Ti₆CoSb (Pm3̄) was studied in r2SCAN meta-GGA, where its density equals 5.97 g/cm³, its energy above competing phases equals 96 meV/atom, its cohesive energy equals 4.65 eV/atom and its states at Fermi level equals 0.96 per eV per atom. rock-salt NaCl (Fm-3m) was studied in DFT (PBE), where its density equals 2.10 g/cm³, its energy above competing phases equals -657 meV/atom and its cohesive energy equals 3.10 eV/atom. Experimentally, it has a density of 2.16 g/cm³ (halite, 298 K) and a cohesive energy of 3.34 eV per atom (with the zero-point energy taken out).